DFT results

We ran HSE06+D3(BJ) on a sheet of SnGeBi4Se8 (+2% biaxial strain in its plane) (remark: doubtful: the step to a band edge, which was taken from another method's bands, may not hold here) and found that its theoretical VBM–CBM gap is 0.00 eV.

We ran GGA-PBEsol on C3Si2 (space group R3m) (at 12 GPa) and found that its a-axis length is 2.756 Å, its lattice parameter c is 40.40 Å, its crystal density is 3.457 g/cm3, its average nearest-neighbor distance ⟨d_NN⟩ is 1.713 Å, its shortest Si–X distance (X in the first shell) is 1.748 Å and its longest Si bond length in the first coordination shell is 1.926 Å.

When Mo2S3Se (space group P3m1) is calculated with GFN1-xTB (tight binding) (remark: doubtful: it relaxed to a cell whose proportions differ from the given one's by over 8%), the atomic volume is 18.5 Å3/atom.

When CaCdZnS3 (space group P3m1) is calculated with PBEsol+D3 (remark: without LO-TO splitting), the maximum zone-center phonon frequency (no LO-TO splitting) is 358 cm⁻¹.

When Ag2InScF6 (space group Fm-3m) is calculated with r2SCAN meta-GGA (remark: doubtful: the gap is so narrow that the bands may be inverted), the hole effective mass m_h* harmonically averaged over directions is 1.466 m_e.

We ran revPBE on GeHfO4 (space group P-4m2) and found that its CBM effective mass is 0.25 m_e.

When CaCuOS (space group Cmcm) is calculated with GGA-PBE, the mean density of states in a window of roughly ±0.2 eV centred on E_F is 0.602 states/eV per atom.

We ran Tersoff (force field) on Ge5Si9 (space group R3m) and found that its bulk modulus B is 89 GPa.

We ran MACE-MPA-0 (machine-learned potential) on Ba2O6SnZr (space group Fm-3m) (remark: without LO-TO splitting) and found that its maximum zone-center phonon frequency (no LO-TO splitting) is 716 cm⁻¹.

We ran MACE-MPA-0 (machine-learned potential) on a 2D slab of ordered InTe0.5Se0.5 (+1% biaxial strain in its plane) and found that its ΔE vs. the undeformed cell is 1.137 meV/atom and its average in-plane stress σ_2D (+ tensile, − compressive) is 0.298 N/m.

We ran GGA-PBEsol on In2N5Sc2Y (space group Imm2) (remark: doubtful) and found that its static dielectric constant κ is 52.2.

When Ag3Cu5O4 (space group Cm) (+1.6% uniaxial strain along [001]) is calculated with GGA-PBEsol, the theoretical VBM–CBM gap is 0.29 eV.

When As2Ge2Te5 (space group P-3m1) is calculated with rVV10, the hole effective mass m_h* harmonically averaged over directions is 0.126 m_e.

We ran PW91 on ordered Ba0.5Ca0.5TiO3 (space group P4mm) and found that its ΔH_f is -3.36 eV atom⁻¹.

When ClNZn2 (space group P3m1) is calculated with HSE06 hybrid DFT, the theoretical VBM–CBM gap is 1.13 eV. Experiment gives ClNZn2 (Pna21) a band gap of 3.21 eV.

We ran MACE-MPA-0 (machine-learned potential) on Fe4MnNi3Pt2 (space group Pm) (-0.5% uniaxial strain along [010]) and found that its atomic volume is 12.7 Å3/atom.

We ran MACE-MPA-0 (machine-learned potential) on Fe2Ni2Ru (space group R-3m) and found that its atomic volume is 12.2 Å3/atom.

When Hf2O9Sr3Zr (space group P4/mmm) (+1.5% biaxial strain in the (001) plane) is calculated with GGA-PBEsol, the CBM effective mass is 0.51 m_e.

When rock-salt NZr (space group Fm-3m) is calculated with r2SCAN meta-GGA, the mean density of states in a window of roughly ±0.2 eV centred on E_F is 0.324 states/eV per atom, the mean Fermi velocity ⟨v_F⟩ is 10.46 10⁵ m/s, the VRH shear modulus G is 159.8 GPa, the modulus of elasticity (Hill average) is 398.8 GPa, the C11 is 559.4 GPa and the C12 is 116.3 GPa. When NZr (Fm-3m) is measured, the shear modulus is 160 GPa, the Young's modulus is 510 GPa (fcc), the C11 is 471 GPa (295 K, neutron scattering) and the C12 is 88 GPa (295 K, neutron scattering).

We ran GGA-PBEsol on InCuO (space group Cmme) (at 1.5 GPa) (remark: doubtful) and found that its atomic volume is 15.9 Å3/atom.

When IrMoO5 (space group Pmma) is calculated with r2SCAN meta-GGA, the atomic volume is 11.5 Å3/atom.

We ran GGA-PBEsol on C2VZr (space group P4/nmm) and found that its ΔH_f is -0.55 eV atom⁻¹.

When rock-salt ScSe (space group Fm-3m) is calculated with DFT-LDA, the C44 is 27.23 GPa, the VRH Poisson's ratio is 0.286, the polycrystalline longitudinal sound velocity is 5.535 km/s, the transverse acoustic velocity v_T in polycrystalline form is 3.030 km/s and the Debye characteristic temperature from elastic data is 376.5 K.

When GeO5W (space group Amm2) is calculated with GGA-PBEsol, the atomic volume is 12.4 Å3/atom.

We ran PBE0 on In3Al4As3Sb4 (space group R3m) and found that its theoretical VBM–CBM gap is 0.68 eV.

We ran RPBE on CoTe (space group P63/mmc) and found that its mean density of states in a window of roughly ±0.2 eV centred on E_F is 0.922 states/eV per atom and its mean Fermi velocity ⟨v_F⟩ is 3.341 10⁵ m/s.

We ran GGA-PBEsol on ordered Ge0.25Si0.75O2 (space group P3) and found that its CBM effective mass is 1.36 m_e.

We ran GFN1-xTB (tight binding) on C2Si3 (space group C2/m) and found that its atomic volume is 13.1 Å3/atom.

When AgTaW2 (space group Cmm2) is calculated with r2SCAN meta-GGA, the mean density of states in a window of roughly ±0.2 eV centred on E_F is 0.548 states/eV per atom and the mean Fermi velocity ⟨v_F⟩ is 5.058 10⁵ m/s.

When KLaO6Sn2 (space group Amm2) (+1% biaxial strain in the (010) plane) is calculated with GGA-PBE, the CBM effective mass is 0.18 m_e.

When ordered Sn0.75Si0.25O2 (space group R-3) is calculated with revPBE, the CBM effective mass is 0.18 m_e.

When 211 MAX phase AlCZr2 is calculated with revTPSS, the mean density of states in a window of roughly ±0.2 eV centred on E_F is 0.336 states/eV per atom.